First-principles data

SnGaCa (P6_3/mmc) by DFT-PBEsol -> formation energy -0.6 eV atom⁻¹
InAlSc2Se6 (Cm) by rev-vdW-DF2 -> length of lattice vector a 19.05 Å, b-axis lattice constant 3.805 Å, unit-cell parameter c 6.787 Å, crystal density 4.762 g/cc, average distance from each atom to its closest neighbor 2.601 Å, interaxial angle β in the conventional cell 90.29 °
SnSrO3 (Imma), ε_biax = -1% in the (100) plane by SevenNet-l3i5 (machine-learned potential) -> atomic volume 14 Å3/atom; vs experiment: unstrained SnSrO3 (Pnma): volume = 13.13 Å³/atom (diffraction)
NiCoP (P4/nmm), (100) in-plane biaxial strain of +3%, no out-of-plane cell relaxation by SCAN (remark: doubtful: the average over energy may be far from the value at the Fermi level itself, and can even change the other way) -> density of electronic states g(E) within roughly 0.2 eV on either side of the Fermi level 0.193 states/eV per atom